Simulation summary

FeBa2O4 (space group P21/c)
functional: r²SCAN
formation energy: -2.44 eV/atom

TiFe2MnCo2O8 (space group C2/m)
functional: r²SCAN+U
net magnetic moment μ: 0.07 μ_B/atom

Cr2Ni3F12 (space group R-3)
functional: PBE
net magnetic moment μ: 0.00 μ_B/atom

TlF (space group P213)
functional: PBE
ρ: 7.48 g/cm^3
formation energy ΔE_cp relative to the most competing phases: 22 meV per atom
energy of cohesion: 3.30 eV/atom
experiment: TlF (Pbcm): cohesive energy = 582 kJ/mol (heats of formation); TlF (α): density = 8.36 g/cm³

Li7CuFe2O10 (space group C2)
functional: PET-OMat, harmonic, on a structure that the potential relaxed and DFT didn't
lowest zone-center optical phonon frequency (MLIP, imaginary shown as negative): 78 cm⁻¹
MLIP highest zone-center phonon frequency without the non-analytical correction: 554 cm⁻¹
minimum phonon frequency over cell-doubling q-points with a machine-learned interatomic potential (negative values denote imaginary frequencies): 55 cm⁻¹
largest imaginary phonon frequency from a machine-learning potential (given as negative, 0 if none): 0 cm⁻¹
upper limit of the phonon spectrum predicted by an ML potential: 563 cm⁻¹
average phonon frequency from a machine-learning interatomic potential: 343 cm⁻¹

Sr3I2Cl4 (space group P-3m1)
functional: r²SCAN+rVV10
ρ: 3.58 g/cm^3
formation energy ΔE_cp relative to the most competing phases: 37 meV per atom
energy of cohesion: 4.14 eV/atom

EuBa2O3 (space group Cmcm)
functional: r²SCAN+rVV10
remark: the magnetic order is undecided
net magnetic moment μ: 1.17 μ_B/atom

PbSnB2O6 (space group P-31c)
functional: r²SCAN
ρ: 6.06 g/cm^3
formation energy ΔE_cp relative to the most competing phases: 1 meV per atom
energy of cohesion: 5.70 eV/atom

Sn2Cr (space group C2/c)
functional: PBE
modulus of rigidity (G): 39 GPa
Young's modulus (Y): 94 GPa

MoCrO4 (space group I41md)
functional: r²SCAN+U
largest local moment: 2.41 Bohr magnetons
net magnetization: 0.73 T
E(lowest non-FM order) − E(FM): 18 meV per magnetic atom

MnAgF3 (space group I4/mcm), start: HSE06
functional: spin-polarised G₀W₀@HSE06
height of the lowest empty d state above the conduction band bottom from one-shot GW on top of HSE06: 5.93 eV

BeAl2S4 (space group I-42m)
functional: HSE06
calculated smallest direct band-gap energy E_g,dir: 3.97 eV

MnF2 (space group Pa-3)
functional: PBE
calculated band gap: 2.21 eV
experiment: MnF2 (rutile, P42/mnm): band gap = 9.0 eV

Au6SBr2 (space group Pmm2)
functional: r²SCAN+rVV10
ρ: 10.81 g/cm^3
energy of cohesion: 3.22 eV/atom

ZrB (space group R-3m)
functional: PBE
ρ: 6.09 g/cm^3
formation energy ΔE_cp relative to the most competing phases: 32 meV per atom
energy of cohesion: 6.95 eV/atom
electronic DOS g(E_F): 0.33 per eV per atom
experiment: ZrB (NaCl type, Fm-3m): density = 6.5 g/cm³

TiVO4 (space group Cmc21)
functional: r²SCAN+rVV10
volume: 11.6 Å^3/atom

InAuTi (space group P-62m)
functional: r²SCAN
ρ: 10.59 g/cm^3
formation energy ΔE_cp relative to the most competing phases: 73 meV per atom
energy of cohesion: 3.81 eV/atom
electronic DOS g(E_F): 0.77 per eV per atom

In3KS4 (space group R-3m)
functional: r²SCAN+rVV10
volume: 23.4 Å^3/atom

GaSe (space group C2/m)
functional: HSE06+D3
volume: 25.2 Å^3/atom
experiment: GaSe (P63/mmc): volume = 24.24 Å³/atom (diffraction)

BiSc3N (space group Pm-3m)
functional: PBE
net magnetic moment μ: 0.00 μ_B/atom

AlAsO3 (space group R-3)
functional: r²SCAN+D4
exfoliation energy per unit area: 14.6 meV Å⁻²

Li5Sn (space group Immm)
functional: PBEsol
net magnetic moment μ: 0.00 μ_B/atom

BeCuMg (space group Imma)
functional: PBE
upper d-band edge (occupied states): -2.38 eV

GaNi3NaO5 (space group R3m)
functional: r²SCAN
ρ: 5.97 g/cm^3
formation energy ΔE_cp relative to the most competing phases: 98 meV per atom
energy of cohesion: 4.63 eV/atom
electronic DOS g(E_F): 0.01 per eV per atom